DFT-LDA run on silicon monosulfide (Cmc2₁, no. 36), (010)-plane biaxial strain: +2% (remark: doubtful: the cell's symmetry or starting geometry may have kept it from a lower structure; without LO-TO splitting) finished: highest phonon wavenumber at q = 0 (without LO–TO splitting) = 576 cm^-1
MS1 run on PbSrBr₂Cl₂ (P-4m2, no. 115) finished: me* = 0.56 m₀
r2SCAN meta-GGA run on SnZnLi₂Te₄ (I-42m, no. 121) finished: enthalpy of formation = -0.66 eV/atom
DFT (PBEsol) run on Zn₄HgMg₃Te₈ (P3m1, no. 156) finished: elastic stiffness c13 = 27.23 GPa, elastic stiffness c33 = 79.55 GPa, elastic stiffness c44 = 12.48 GPa, polycrystalline Poisson's ratio ν (Hill average) = 0.335, longitudinal wave velocity of the polycrystalline aggregate = 3.478 km s⁻¹, polycrystalline shear wave velocity = 1.734 km s⁻¹
r2SCAN meta-GGA run on Zr4IrGa (I422) finished: volume per atom = 20.1 Å³/atom
DD-r2SCANH run on Na3In3Se2S4 (C2/m) finished: computed energy gap = 3.16 eV
HSE06 hybrid DFT run on Pt₃Co (R-3m, no. 166) finished: total magnetic moment per atom = 0.81 Bohr magnetons per atom [experimental value: Co0.25Pt0.75 (Pm-3m): saturation moment per atom 0.61 μB]
r2SCAN meta-GGA run on CeRbS₂ (R-3m, no. 166), under uniaxial strain of +1.2% in the [1-100] direction finished: highest spin moment of any atom = 0.999 Bohr magnetons, E(ε) − E(0) = 0.869 meV per atom, applied uniaxial stress (σ > 0 for tension) = 0.774 GPa